First-principles data

r2SCAN+rVV10 predicts that triclinic Ba4N7 [P-1, No. 2] has a mass per unit volume of 4.96 g/cm3, a cohesive energy (E_coh) of 4.54 eV atom⁻¹ and a DOS(EF) of 0.172 per eV per atom.

r²SCAN gives trigonal Ba2AlSi3 [P3m1, No. 156] a V/N of 26.6 Å3/atom.

r2SCAN with the coupling to phonons predicts that Li2Ti3Ag4Cd [P4/mmm] has a γ (r2SCAN) of 19.36 mJ/(mol K²).

r2SCAN+rVV10 gives rhombohedral SrGaZrN3 [R3m, No. 160] a calculated band gap Eg of 1.48 eV.

HSE06 predicts that rhombohedral stannous telluride [R3m, No. 160] has a calculated band gap Eg of 0.34 eV. Measurements on SnTe (rock-salt, Fm-3m) find a band gap of 0.3 eV (0 K, direct).

r2SCAN+D4 predicts that SbNF8 [P1] has a V/N of 14.3 Å3/atom.

r²SCAN gives orthorhombic distrontium copper trioxide [Immm, No. 71] a magnetic moment per atom of 0.00 μ_B/atom.

r2SCAN+rVV10 gives monoclinic CsRbPb2Br6 [Pm, No. 6] an electron density-of-states effective mass of 0.51 m_e, a minimum directional electron effective mass of 0.10 m_e, an electron effective mass in the heaviest direction of 1.28 m_e, a vertical energy gap from the conduction band edge to the next band up of 0.29 eV, a valence-band DOS effective mass of 0.31 m_e and a hole effective mass in the lightest direction of 0.23 m_e.

r2SCAN+rVV10 gives α-caustic soda (remark: without LO-TO splitting) an ω_max(Γ) of 3790 1/cm.

r²SCAN predicts that orthorhombic SrTeS3 [P2_12_12_1, No. 19] (temperature: 300) has a phonon thermal conductivity κph in the direction where it is highest, from the Boltzmann equation with r2SCAN at 300 K of 0.53 W/(m K), a κ_lat along the lowest-conductivity axis (T = 300 K, BTE, r²SCAN) of 0.46 W/(m K), a κph anisotropy ratio (max/min, 300 K, r2SCAN-BTE) of 1.16, an isotopically pure average lattice thermal conductivity at 300 K (r2SCAN, BTE) of 0.51 W/(m K), a r2SCAN average phonon linewidth-to-frequency ratio at 300 K of 5.4 % and a relative coherence contribution to the lattice thermal conductivity at 300 K (r2SCAN) of 33 %.

rev-vdW-DF2 predicts that rhombohedral BaPb2As2 [R-3m, No. 166] has a V/N of 32.1 Å3/atom.

r2SCAN+rVV10 predicts that InI [Cmcm] has a Vzz(I) of 1.42 10²¹ V/m², an asymmetry parameter of the electric field gradient at the iodine site of 0.55 and a ¹²⁷I NQR frequency ν2 (±3/2 ↔ ±5/2) of 6.70 MHz.

a learned potential, harmonic, on a structure that the potential relaxed and DFT didn't gives Sc3SbO7 [R-3c] (element: Sb) a lowest Γ-point optical phonon frequency from a machine-learned potential (negative if imaginary) of -71 1/cm, a MLIP highest zone-center phonon frequency without the non-analytical correction of 770 1/cm, a lowest phonon frequency at cell-doubling wavevectors from a machine-learning potential (negative if imaginary) of 50 1/cm, a MLIP minimum phonon frequency ω_min (negative if imaginary, otherwise 0) of -71 1/cm and a MLIP maximum phonon frequency of 842 1/cm.

phonons alone in PBEsol, at 300 K gives tetragonal NaNb3Au2 [P4/mmm, No. 123] an electron mean free path λ (300 K) of 4.5 nm.

r²SCAN gives MgHg2TeO6 [R-3] a V/N of 12.0 Å3/atom.

r2SCAN+rVV10 predicts that SrSb2 [P21/m] has a ΔHf of -0.81 eV atom⁻¹.

r²SCAN gives Mg2InSbO6 [R3] a largest principal effective mass of holes of 4.88 m_e, an energy separation between the highest and second-highest valence bands at the VBM k-point of 0.18 eV, a minimum energy separation to the next conduction band for states near the CBM of 3.86 eV, a smallest energy separation to the next band among states near the valence band maximum of 0.02 eV, a splitting between the spin-up and spin-down conduction band minima of 0.00 eV and a depth of the highest opposite-spin valence state below the valence band maximum of 0.00 eV.

the Bethe-Salpeter equation (on r2SCAN's bands) predicts that Li3(NH2)2Br [Immm] has a Bethe-Salpeter binding energy Eb of the first singlet exciton of 1.137 eV, an energy of the first bright exciton relative to the lowest singlet exciton of 0.000 meV, a total oscillator strength f_tot of the first bright exciton of 1.98 per nm³, a lowest bright exciton oscillator strength for optimally polarised light of 5.9 per nm³ and an E(S1) − E(T1) of 268.8 meV.

the Bethe-Salpeter equation (on r2SCAN's bands, from G0W0's gap) predicts that tetragonal LiCa2NS [P4/mmm, No. 123] (gap: G0W0) has a calculated optical gap (first bright exciton, based on the G₀W₀ band gap) of 2.45 eV.

r²SCAN predicts that CuHgSi3As5 [P1] (gap: HSE06, wavelength: 589, thickness: 500) has a calculated Kane energy at the minimum direct band gap of 4.14 eV.

r²SCAN gives monoclinic BaB2O2(OH)2 [C2/m, No. 12] a V/N of 12.3 Å3/atom.

r²SCAN gives monoclinic CsAu(OH)2 [C2, No. 5] a V/N of 19.9 Å3/atom.

r2SCAN with spin-orbit coupling gives PbBiO2Cl [I4mm] a valley splitting Δv of the valence band edge at the r²SCAN level of 8 meV.

r²SCAN predicts that Na2S2 [Immm] has a V/N of 23.4 Å3/atom. In the lab, Na2S2 (R-3m) shows a volume of 26.23 Å³/atom (diffraction).

linear response in PBEsol predicts that rhombohedral HgIn3 [R-3m, No. 166] has an electron-phonon mass enhancement parameter λ of 1.33.

r2SCAN+rVV10 gives rhombohedral Tl2GeSe2 [R-3m, No. 166] a V/N of 27.4 Å3/atom.

r²SCAN predicts that tetragonal BaZnInPb2 [I4mm, No. 107] has a room-temperature resistivity of 16.4 uOhm cm.

HSE06 gives monoclinic TlGeI2Cl [Cm, No. 8] a calculated minimum direct band gap of 1.04 eV and a calculated energy gap including spin-orbit interaction of 0.93 eV.

G0W0 from r2SCAN gives orthorhombic gallium oxide chloride [Pca2_1, No. 29] a minimum direct band gap Eg (G0W0 on r2SCAN) of 6.04 eV and a r2SCAN-based G0W0 direct–fundamental gap difference of 0.00 eV.

r2SCAN+D4 gives BiAlTe3 [P63mc] a V/N of 34.7 Å3/atom.

r2SCAN+rVV10 predicts that hexagonal Cs2PdSn6 [P-62m, No. 189] has a ΔHf of -0.24 eV atom⁻¹.

phonons alone in r2SCAN, at 300 K predicts that BaCu2 [P6/mmm] has an electron λ_mfp (300 K, r2SCAN) of 12.6 nm.